Calculated properties

compound & space group & case & measured & theory & remark & largest atomic spin magnetic moment [Bohr magnetons] \\
\hline
rhombohedral aluminium carbide & - & neutral carbon vacancy (VC) (6-fold site), supercell size: 49 atoms & - & DFT-PBE & - & 0.058 \\
CrNbO$_{4}$ (chromium niobate) & No. 119 & - & - & DFT-r2SCAN & - & 2.709 \\
MnNiTi2O6 & R3 & - & - & DFT-PBEsol & not the ground state & 4.237 \\
LiVF3 & R3c & - & - & WC & - & 2.578 \\
MgNiTi$_{2}$O$_{6}$ & No. 146 & - & - & mBJ & - & 1.771 \\
SrSe (strontium selenide) & No. 225 & neutral selenium vacancy (VSe), supercell size: 32 atoms & - & PBEsol+D3 & - & 0.000 \\
CsNiCl$_{3}$ (cesium nickel trichloride) & No. 194 & - & ordered moment 1.05 μB (for Ni, extrapolated to 0 K) & AM05 & - & 1.408 \\
NiClI & No. 160 & atomically thin sheet, 2-layer slab & - & PBE+D3(BJ) & - & 1.309 \\